We ran GGA-PBE on CeCu2In in Fm-3m and found that its volume is 19.3 Å³/atom. As measured, it has a volume of 19.57 Å³/atom (diffraction).
We ran LDA against the same structure on half-Heusler NiTiSi (compare: structure) and found that its energy in LDA above the lower structure in its try's report is 77 meV per atom.
We ran r²SCAN on BeRu2Zr in #225 and found that its formation energy is -0.29 eV/atom.
We ran r²SCAN on Cr5KSe8 in #12 and found that its density is 5.06 g/cm³, its energy above competing phases is -14 meV/atom and its cohesive energy is 3.70 eV/atom.
We ran an optimally tuned hybrid (PBE-based) on LiYTe2 in R-3m and found that its tuned share of exact exchange at short range is 34.9 % and its spread of the Wannier function that it's tuned on is 3.14 Å².
When LiCr2O4 in Pmc21 (transition: Curie) is calculated with r²SCAN+U fit to orders, mean field, the mean-field Curie temperature by the fit to orders is 695 K.
We ran HSE on CuBr in #63 and found that its calculated band gap is 1.82 eV. Experimentally, CuBr (zinc blende, F-43m) has a band gap of 2.91 eV (300 K).
When Be2MgAs2 in #164 is calculated with r²SCAN, the density is 4.02 g/cm³, the energy above competing phases is -62 meV/atom and the cohesive energy is 3.45 eV/atom.
When Fe2K5P4 in #23 is calculated with r²SCAN, the density is 2.29 g/cm³, the energy above competing phases is 56 meV/atom, the cohesive energy is 2.88 eV/atom and the states at Fermi level is 0.33 per eV per atom.
We ran r²SCAN+U on ReMnSr2O6 in #148 and found that its volume is 12.8 Å³/atom.
When CrNaRb2F5 in #123 is calculated with r²SCAN+U+rVV10, the calculated band gap is 2.87 eV.
When Ti2TaNb3 in P4mm is calculated with GGA-PBE, the formation energy is 0.04 eV/atom.
We ran r²SCAN on Zr3HfC3N in #160 and found that its density is 8.21 g/cm³, its cohesive energy is 7.68 eV/atom and its states at Fermi level is 0.14 per eV per atom.
When BiBaK in #189 is calculated with HSE06 with spin-orbit coupling, the calculated band gap is 0.29 eV.
When RhZr2Se6 in P-31m is calculated with r²SCAN, the formation energy is -1.12 eV/atom.
When PbAgI3 in #148 is calculated with r²SCAN+rVV10, the formation energy is -0.52 eV/atom.
When Ni4Ga3Al in R3 is calculated with r²SCAN, the formation energy is -0.46 eV/atom.
When AlPt2K in #194 is calculated with r²SCAN, the formation energy is -0.52 eV/atom.
When Mn4Co2GaSi in C2 is calculated with r²SCAN, the magnetic moment is 2.08 μB/atom.
We ran r²SCAN+rVV10 on Ir2Ti2Ca3O12 in #6 and found that its formation energy is -2.47 eV/atom.
We ran r²SCAN on MnNa2N2 in #72 and found that its largest atomic moment is 1.70 μB, its magnetisation is 0.00 T and its lead of parallel spins over the best other order is -316 meV per magnetic atom.
When ThBa2O4 in #55 is calculated with r²SCAN, the density is 7.01 g/cm³, the energy above competing phases is -20 meV/atom and the cohesive energy is 6.45 eV/atom.
We ran r²SCAN on Ir2SiB in #62 and found that its magnetic moment is 0.00 μB/atom.
We ran r²SCAN on CoMoSi in #63 and found that its shear modulus is 170 GPa and its Young's modulus is 425 GPa.